| Formula | Symmetry | Case | experiment | Theory | Remark | Result |
|---|---|---|---|---|---|---|
| SnSi11 | P3m1 | - | - | GGA-PBE | doubtful: it includes the strain energy of another functional's geometry | enthalpy of formation 0.08 eV atom⁻¹ |
| chalcopyrite ZnGeP₂ | I4̄2d | biaxially strained by -1% in the (001) plane | unstrained ZnGeP2 (I-42d): volume 20.05 Å³/atom (diffraction) | GGA-PBE | - | volume per atom 20.3 Å³ per atom |
| CuFe | P6̄m2 | - | CuFe (alloy, Fm-3m): saturation moment per atom 1.162 μB (0 K, saturation magnetization) | SCAN | - | magnetic moment 1.39 Bohr magnetons per atom |
| W₄S₃Se₂Te₃ | Pm | under biaxial strain of +3% in the (001) plane, other dimensions fixed | - | r²SCAN+rVV10 | doubtful: two programs disagree under rev-vdW-DF2 | strain-induced change in total energy 27.23 meV/atom |